Computed values

According to revPBE, orthorhombic NbWC2 (Pmmm, orthorhombic) (under an applied pressure of 3 GPa) has a density of states N(E) averaged over approximately EF ± 0.2 eV of 0.606 states/eV per atom and an avg. Fermi velocity vF of 4.740 10⁵ m/s.

At the AM05 level, Pt5TlSi (P4/mmm) (+2.25% biaxial strain in the (001) plane) shows a density of states N(E) averaged over approximately EF ± 0.2 eV of 0.565 states/eV per atom.

According to DFT-r2SCAN, a freestanding sheet of ZrSn3S8 (biaxially strained in plane by +2.4%) has a mh* (harmonic average over directions) of 0.426 m_0, a strain energy of 12.19 meV/atom and an average in-plane stress (tensile positive) of 2.030 N/m.

At the DFT-r2SCAN level, monoclinic GaAlP2 (Cm, monoclinic) shows an average volume per atom of 20 A^3/atom.

At the SevenNet-l3i5 (machine-learned potential) level, monoclinic GdInGa2O6 (Cm, monoclinic) shows a bulk modulus B of 106 GPa.

At the MACE-MPA-0 (machine-learned potential) level, monoclinic CoPt2Cu (P2/m, monoclinic) shows a formation energy per atom of 0.0 eV/atom.

At the DFT (LDA) level, a sheet of WMoS4 (remark: without LO-TO splitting) shows a highest optical phonon frequency at Γ of 466 1/cm.

At the DFT-PBEsol level, rhombohedral Sc3In3GaN7 (R3m, rhombohedral) (under biaxial strain of +1.5% in the (0001) plane) shows an out-of-plane strain ε⊥ for the (0001) orientation of -0.750 %.

According to DFT-r2SCAN, CsSnBrI2 perovskite (P4/mmm) has an average volume per atom of 45 A^3/atom.

At the rev-vdW-DF2 level, tetragonal Pb2BiVO6 (P4/mmm, tetragonal) (under an applied pressure of 12 GPa) (remark: not the ground state; doubtful) shows a total DOS at the Fermi energy of 0.347 states/eV per atom.

According to DFT-PBE, tetragonal Ba2ZrTiO6 (P4mm, tetragonal) (under biaxial strain of -2% in the (001) plane) has a calculated E_gap of 2.4 eV. As measured, unstrained Ba2ZrTiO6 (alloy, Pm-3m) has a band gap of 3.3 eV (diffuse reflectance).

According to optB88-vdW, a freestanding sheet of WMoTe4 has a VBM depth below vacuum of 4.9 eV.

According to DFT-PBE, monoclinic PbGeSi2O8 (C2, monoclinic) has a calculated E_gap of 2.1 eV.

According to rev-vdW-DF2, orthorhombic Co2OSeI2 (Pmm2, orthorhombic) has an average volume per atom of 21 A^3/atom.

At the revPBE level, ZrS (P4/nmm) (-2.25% biaxial strain in the (001) plane) shows an average volume per atom of 18 A^3/atom. Experiment gives unstrained ZrS (P4/nmm) a volume of 19.88 Å³/atom (diffraction).

At the SevenNet-0 (machine-learned potential) level, monoclinic Ti3VO8 (C2/m, monoclinic) ([010] axis strained uniaxially by -1.5%) shows a strain energy of 1.891 meV/atom and a uniaxial stress σ (positive in tension) of -3.904 GPa.

According to DFT-PBE, RuNiCuAl2 (I4mm) has a density of states N(E) averaged over approximately EF ± 0.2 eV of 0.534 states/eV per atom.

At the DFT-PBE level, hexagonal ReFeAs (P-62m, hexagonal) (under an applied pressure of 7.5 GPa) shows a magnetic moment of 0.1 μB per atom.

According to GLLB-SC, monoclinic hafnium(IV) chloride (HfCl4) (P2/c, monoclinic) (uniaxially strained by +1% along [001], zero transverse strain) has an average electron effective mass of 2.63 m_0.

At the DFT-PBEsol level, hexagonal NaLiTe2 (P63/mmc, hexagonal) shows an average volume per atom of 28 A^3/atom.

At the DFT-r2SCAN level, cubic KBaTiNbO6 (F-43m, cubic) shows an average volume per atom of 13 A^3/atom.

According to DFT-PBE, monoclinic Fe2CoCu (P2/m, monoclinic) (under biaxial strain of +1.2% in the (001) plane) has a density of states N(E) averaged over approximately EF ± 0.2 eV of 0.885 states/eV per atom, an avg. Fermi velocity vF of 2.947 10⁵ m/s, a spin polarization near the Fermi level of -58.40 %, a largest on-site spin moment of 2.577 μ_B, a strain energy of 3.319 meV/atom and an average in-plane stress (σxx + σyy)/2 (tensile > 0) of 3.765 GPa.

At the GLLB-SC level, monoclinic CdZn3S4 (Cm, monoclinic) (under an applied pressure of 12 GPa) shows a mh* (harmonic average over directions) of 0.533 m_0.

According to RPBE, V6FeAu (Pm-3) (+2.4% shear strain between [110] and [001]) has a density of states N(E) averaged over approximately EF ± 0.2 eV of 0.993 states/eV per atom.